crystal  space group  system  method  remark  volume [Å³ per atom]  measured
rutile WO2  P42/mnm  -  AM05  -  10.9  WO2 (P21/c): volume = 11.09 Å³/atom (diffraction)
ordered Sn₀.₁₂₅Si₀.₈₇₅  P3m1  (0001) biaxial strain, ε = +2%  PET-MAD-S 1.6 (machine-learned potential)  -  22.5  -
InGaSSe  P3m1  -  PBE+D3(BJ)  -  25.2  -
FeAl2O4  Fd-3m  -  PBEsol  -  9.6  volume = 9.69 Å³/atom (diffraction)
Pb3SSeTe  P3m1  -  MS2  -  29.3  -
Pt₂S₂SeTe  C2/m  -1% strain applied along the [010] axis  r²SCAN+D3(BJ)  -  21.9  -
HgZnSSe  R3m  (0001) biaxial strain, ε = +1%  PET-OMAD-S (machine-learned potential)  -  24.0  -
MnPd₂  Pnma  -  CHGNet 0.3.0 (machine-learned potential)  doubtful: it relaxed to a cell whose proportions differ from the given one's by over 8%  15.1  -
Pb₂HfTiO₆  I4/m  +1.5% strain applied along the [100] axis  MACE-MPA-0 (machine-learned potential)  -  13.4  -
Ti5C2N3  C2/m  +0.5% biaxial strain in the (001) plane  r²SCAN  -  9.8  -
Pb3Si5  Amm2  -  PBEsol  -  26.5  -
Cd₂MgSe₃  I4̄m2  -  PBE  -  28.6  -
Zr2Ti3N5  R-3m  -  PET-OMat-S (machine-learned potential)  -  10.6  -
MgInAlO4  R3m  -  r²SCAN  -  11.1  -
GaVS₄  Cmmm  -  PET-OMAD-S (machine-learned potential)  -  18.4  -
thiospinel manganese thiochromite  -  -  PET-OMat-S (machine-learned potential)  not the ground state  18.5  volume = 18.45 Å³/atom (diffraction)
Hf₃Zr₃Al₂N₂  Amm2  (100) biaxial strain, ε = +3.6%  PBEsol  -  17.5  -
lead bromoiodide (PbIBr)  P4/nmm  -  LDA  -  34.3  -
ordered InP₀.₇₅As₀.₂₅  Amm2  -  PBEsol  -  26.1  -
ZrTiSiGe  Pmm2  -  PET-OMat-S (machine-learned potential)  -  17.3  -
SrAgAs  P6₃/mmc  -  PBE+D3(BJ)  -  24.2  volume = 24.55 Å³/atom (diffraction)
In4Se3S  P3m1  -  PBE+D3(BJ)  -  28.7  -
TiMo₃Ge₈  Pm  -1% strain applied along the [100] axis  PET-OMAD-S (machine-learned potential)  -  15.5  -
Pd3Nb2S8  Pbam  -  PBE  -  21.5  -
ordered Sn₀.₅Ge₀.₅  P6₃/mmc  pressure: 4.5 GPa  GFN1-xTB (tight binding)  -  20.3  -
Ti3Ir3GeSi2  P-6  +2% biaxial strain in the (0001) plane  PET-OMAD-S (machine-learned potential)  doubtful  14.7  -
Pb₃Si₃N₈  R3̄m  -  PET-MAD-S 1.6 (machine-learned potential)  -  11.7  -
anatase TiO2  I41/amd  -  SCAN  -  11.4  volume = 11.37 Å³/atom (298 K, diffraction)
HfO2  P42/nmc  -  MACE-MPA-0 (machine-learned potential)  -  11.3  HfO2 (P21/c): volume = 11.53 Å³/atom (diffraction)
ordered Cd₀.₅Zn₀.₅S  P4̄m2  -3% strain applied along the [100] axis  MACE-MPA-0 (machine-learned potential)  -  22.8  -
gallium orthovanadate (GaVO₄)  Pmc2₁  (001) biaxial strain, ε = -2%  PBE  -  11.2  -
NiAuIn₂  P2/m  (100) biaxial strain, ε = -1.5%  PET-OMat-S (machine-learned potential)  -  20.1  -